{"compound": "BaSeO4", "space_group": "I41/amd, no. 141", "method": "PBEsol", "min. optical phonon freq. at Γ (imag. as negative) [cm^-1]": 63.59}
{"compound": "KCoO2", "space_group": "P4/nmm", "system": "+2% biaxial strain in the (001) plane", "method": "PBEsol+DMFT", "remark": "not the ground state", "largest long-lived d-shell local moment in the paramagnetic state [μB]": 3.672, "instantaneous d-shell moment (maximum over sites) [μB]": 3.709}
{"compound": "HgBe3S2Te2", "space_group": "P3m1", "method": "r2SCAN", "formation energy from the elements [eV/atom]": -0.5}
{"compound": "GeC2N4", "space_group": "Pn-3m, no. 224", "method": "DD-r2SCANH", "theoretical minimum direct energy gap [eV]": 7.917}
{"compound": "Ni3C", "space_group": "R-3c, no. 167", "system": "+2% axial strain in the [11-20] direction", "method": "HSE06", "near-Fermi-level density of states (DOS, window half-width ≈ 0.2 eV) [states/eV per atom]": 0.357, "strain energy E_s [meV per atom]": 1.576, "longitudinal stress in uniaxial tension (+) or compression (−) [GPa]": 2.942}
{"compound": "Zr2As2TeSe", "space_group": "Imm2", "method": "rev-vdW-DF2", "near-Fermi-level density of states (DOS, window half-width ≈ 0.4 eV) [states/eV per atom]": 0.215}
{"compound": "LuCu2In", "space_group": "Fm-3m, no. 225", "system": "in the LuAu2In lattice", "method": "r2SCAN+SOC", "near-Fermi-level density of states (DOS, window half-width ≈ 0.2 eV) [states/eV per atom]": 0.372, "average electron speed at the Fermi level [10⁵ m/s]": 7.391}
{"compound": "OsIr3", "space_group": "Cmmm", "method": "PET-MAD-S 1.6 (machine-learned potential)", "mean atomic volume [A^3/atom]": 14}
{"compound": "TaVSn2", "space_group": "I4mm, no. 107", "method": "HISS", "theoretical bandgap [eV]": 0.0}
{"compound": "zinc-blende HgSe", "space_group": "F-43m, no. 216", "system": "-1% (110) biaxial strain", "method": "BEEF-vdW", "remark": "without LO-TO splitting", "highest Γ-point phonon frequency [cm^-1]": 109, "observed": "unstrained HgSe (F-43m): highest zone-centre phonon = 133 cm⁻¹ (90 K, Raman scattering)"}
{"compound": "Ti2Ni2InBi", "space_group": "I-42d, no. 122", "method": "PBEsol", "stiffness matrix element C33 [GPa]": 216.2, "stiffness matrix element C44 [GPa]": 57.99, "maximum zone-centre vibrational frequency of the computational cell [cm^-1]": 252.8, "Poisson's ratio from the Hill-averaged bulk and shear moduli": 0.288, "longitudinal sound speed in the polycrystalline material [km s⁻¹]": 4.965, "aggregate shear-wave velocity V_S [km s⁻¹]": 2.710}
{"compound": "LaTiBiO6", "space_group": "P312, no. 149", "method": "DD-r2SCANH+SOC", "theoretical bandgap [eV]": 4.1}